Computed values

[GGA-PBEsol] HfMoN2 in P-6m2, +0.75% biaxial strain in the (0001) plane: mean density of states in a window of roughly ±0.2 eV centred on EF = 0.627 states/eV per atom, Fermi velocity averaged over the Fermi surface = 2.951 10⁵ m/s, elastic strain energy = 1.703 meV atom⁻¹, avg. in-plane stress (+ = tension) = 3.826 GPa
[WC] TiAg in Pm-3m: elastic stiffness constant C12 = 126.5 GPa, highest spin moment of any atom = 0.919 μ_B, polycrystalline Poisson's ratio ν (Hill average) = 0.381
[GGA-PBE] Sr3Ni2O5 in Immm, -1.2% biaxial strain in the (100) plane (remark: doubtful): mean density of states in a window of roughly ±0.2 eV centred on EF = 0.419 states/eV per atom, spin polarisation near the Fermi level = -49.68 %
[WC] Al2PAs in P-4m2 (remark: doubtful): effective mass of electrons = 0.32 m_0
[r2SCAN meta-GGA] LiPSe2 in Cc, same cell size and shape as LiAsSe2 (remark: doubtful): hole effective mass (harmonic mean over directions) = 0.620 m_0
[EAM (force field)] Ti2CoCu in P4/mmm, under uniaxial strain of -2% in the [100] direction: volume per atom = 14.4 Å³ per atom
[GGA-PBEsol] SnCd3Se2Te2 in Pm: mean density of states in a window of roughly ±0.2 eV centred on EF = 0.265 states/eV per atom
[r2SCAN meta-GGA] OsO3 (osmium trioxide) in Pm-3m (remark: doubtful: two programs disagree under PBEsol): average nearest-neighbor distance = 1.874 Å, average distance from the Os site to its 6 nearest neighbors = 1.874 Å
[AM05] Co4InAlB4 in Cmmm: mean density of states in a window of roughly ±0.2 eV centred on EF = 0.572 states/eV per atom
[SCAN] B1 iron(II) oxide, rock-salt (B1) input geometry: mean density of states in a window of roughly ±0.2 eV centred on EF = 0.593 states/eV per atom, Fermi velocity averaged over the Fermi surface = 3.371 10⁵ m/s, spin polarisation near the Fermi level = -99.92 %, highest spin moment of any atom = 3.678 μ_B; vs experiment: ordered moment 4.03 μB (for Fe, for the composition Fe₀.₉₉O, at 8 K, by neutron diffraction, on a powder)
[PET-OMat-S (machine-learned potential)] CoRuSi2Ge2 in R-3m (remark: without LO-TO splitting): highest Γ-point phonon frequency = 303 cm-1
[GGA-PBE] Sn2CGe in P6_3mc: ΔEf = 0.65 eV atom⁻¹
[MACE-MPA-0 (machine-learned potential)] Bi2O2Se in I4/mmm: lowest zone-centre optic mode frequency (negative when imaginary) = 26.73 cm-1
[GLLB-SC] double perovskite Cs2CuBiCl6, pressure: 2 GPa: effective mass of electrons = 0.38 m_0
[DFT-LDA] ZrTiNi2Si4 in Pm, +3% biaxial strain in the (010) plane: mean density of states in a window of roughly ±0.2 eV centred on EF = 0.353 states/eV per atom, elastic strain energy = 17.39 meV atom⁻¹, avg. in-plane stress (+ = tension) = 6.736 GPa
[GGA-PBE] KNbO3 in Pm-3m, -2.4% uniaxial strain along [111], other dimensions held (remark: doubtful): hole effective mass (harmonic mean over directions) = 1.485 m_0
[GGA-PBE] antifluorite lithium sulfide in Fm-3m, +3.6% biaxial strain parallel to (110) (remark: without LO-TO splitting): highest Γ-point phonon frequency = 366 cm-1; vs experiment: unstrained Li2S (Fm-3m): highest zone-centre phonon 373 cm⁻¹ (powder, Raman spectroscopy)
[DFT-LDA] MgZnSe2 in P3m1, ordered, space group P3m1, 50% unlike pairs: lattice constant a = 4.041 Å, c lattice constant = 26.62 Å, density ρ = 4.370 g/cm³, average nearest-neighbor distance = 2.449 Å
[GGA-PBE] Li2PdH4 in I4/mmm, +3% biaxial strain parallel to (001): lowest zone-centre optic mode frequency (negative when imaginary) = 132.8 cm-1, mean clamped-ion dielectric constant = 4.592
[GFN1-xTB (tight binding)] Ge2Si5 in Cm, pressure: 1 GPa: calculated bandgap = 0.39 eV
[GGA-PBE] AlAsO4 (aluminum arsenate) in I-4, -0.8% biaxial strain parallel to (001): volume per atom = 16.4 Å³ per atom; vs experiment: unstrained AlAsO4 (P3121): volume 13.61 Å³/atom (173 K, diffraction)
[PET-MAD-S 1.6 (machine-learned potential)] PbGeBi2 in R3m (remark: doubtful: it relaxed to a cell whose proportions differ from the given one's by over 8%): volume per atom = 31.6 Å³ per atom
[MACE-MPA-0 (machine-learned potential)] Ge3ZrHf2O9 in P4/mmm (remark: without LO-TO splitting): highest Γ-point phonon frequency = 789 cm-1
[GGA-PBEsol] KYTiO4 in P4/nmm: volume per atom = 13.2 Å³ per atom
[GGA-PBE] β-copper pyrophosphate in C2/m, pressure: 12 GPa: mean density of states in a window of roughly ±0.4 eV centred on EF = 0.481 states/eV per atom, highest spin moment of any atom = 0.000 μ_B
[PBE0] MnPS3 (manganese phosphorus trisulfide) in C2/m, uniaxial [010] strain of +2.25%, laterally clamped: total magnetic moment per atom = 0.00 μB/atom
[GGA-PBEsol] ScHf2TaO8 in I-4, +3% biaxial strain parallel to (001): lattice constant a = 5.159 Å, c lattice constant = 10.13 Å, density ρ = 8.757 g/cm³, average nearest-neighbor distance = 2.021 Å, lattice strain perpendicular to the (001) planes = -1.415 %
[GGA-PBE] KBa2PCl2 in P-6m2 (remark: without LO-TO splitting): highest Γ-point phonon frequency = 248 cm-1
[GGA-PBEsol] γ′-GaNi3: total magnetic moment per atom = 0.18 μB/atom; vs experiment: GaNi3 (Pm-3m): saturation moment per atom 0.029 μB (doped with 0.1 at.% Fe; printed per Fe atom, magnetization)
[GGA-PBEsol] In2Ga2Al3P7 in I-4m2, uniaxial [001] strain of -3%, laterally clamped: average nearest-neighbor distance = 2.370 Å, minimum distance from P to its nearest neighbors = 2.346 Å, largest P–ligand distance in the first coordination shell = 2.491 Å
[MACE-MPA-0 (machine-learned potential)] InGaAs2 in Cm, under uniaxial strain of +1.2% in the [100] direction: elastic strain energy = 0.781 meV atom⁻¹, σ (uniaxial, tension positive) = 0.792 GPa
[SevenNet-0 (machine-learned potential)] MnSn3Te4 in Pm-3m (remark: not the ground state): longitudinal wave velocity of the polycrystalline aggregate = 2.794 km/s, vt (polycrystal) = 1.551 km/s, Debye temperature derived from elastic moduli = 163.5 K